Computed values

Formula  Symmetry  System  Method  Remark  Result  experiment
Hf4TiNbN6  P3m1  -  LAK  -  density of states within about 0.4 eV of the Fermi level 0.320 states/eV per atom  -
C₁₂H₃₀I₄N₂  #12  -  r²SCAN  doubtful  mean electron mass 2.64 m_e  -
PtTe₂ (platinum ditelluride)  #62  -  r²SCAN+D3(BJ)  -  energy of formation -0.4 eV/atom  PtTe2 (P-3m1): formation enthalpy = -81 kJ/mol (powder, 298.15 K, calorimetry)
V₃InN  #221  -  MS2  -  density of states within about 0.2 eV of the Fermi level 1.316 states/eV per atom  -
Ba₂SnO₄ (dibarium stannate)  #70  -  HSE06  doubtful: it includes the strain energy of another functional's geometry  energy of formation -2.4 eV/atom  -
beta-GaS  P63/mmc  +1.5% uniaxial strain along [11-20], other dimensions held  rev-vdW-DF2  -  mean electron mass 0.18 m_e  -
FeSi-type ZrSb  -  -  TM  -  density of states within about 0.2 eV of the Fermi level 0.406 states/eV per atom  -
BaCeMn2O6  P4/mmm  -  PBEsol  -  density 6.993 g/cm³; mean distance to the nearest neighbour 2.071 Å; lattice constant a 3.855 Å; lattice constant c 7.722 Å; mean distance from the Ce site to its 12 nearest neighbours 2.632 Å  -
V₃B₂  #127  +1.6% biaxial strain in the (001) plane, other dimensions held  HSE06  -  calculated band gap 0.0 eV  unstrained V3B2 (P4/mbm): band gap = 0 eV (metallic, no gap)
wurtzite HgTe  P63mc  -  MACE-MPA-0 (machine-learned potential)  -  lowest optical phonon at the zone centre (negative if imaginary) 24.06 cm⁻¹  -
C₂H₄N₂Se₂  #14  at 2 GPa  HSE06+D3  -  calculated smallest direct gap 2.658 eV; hole mass (harmonic mean over directions) 1.925 m_e  -
MnCoLi₂  #123  -  HSE06  doubtful  energy of formation 0.1 eV/atom  -
Na2ZnSnSe4  I-42m  at 4 GPa  LMBJ  -  hole mass (harmonic mean over directions) 0.682 m_e  -
Fe₃B (triiron boride)  #121  -  PBEsol+DMFT  -  largest lasting moment of a d shell in the paramagnet 0.968 μB; largest instantaneous moment of a d shell 1.992 μB; mass enhancement of the quasiparticles 2.163  -
87R-carborundum  -  +2.4% biaxial strain in the (0001) plane  HSE06  -  volume 11 Å³/atom  unstrained SiC (R3m): volume = 10.36 Å³/atom (diffraction)
Ni₂SiO₄ (dinickel orthosilicate)  #227  -1% uniaxial strain along [111]  PET-OMat-S (machine-learned potential)  -  energy relative to the unstrained cell 0.803 meV/atom; uniaxial stress, positive in tension -2.659 GPa  -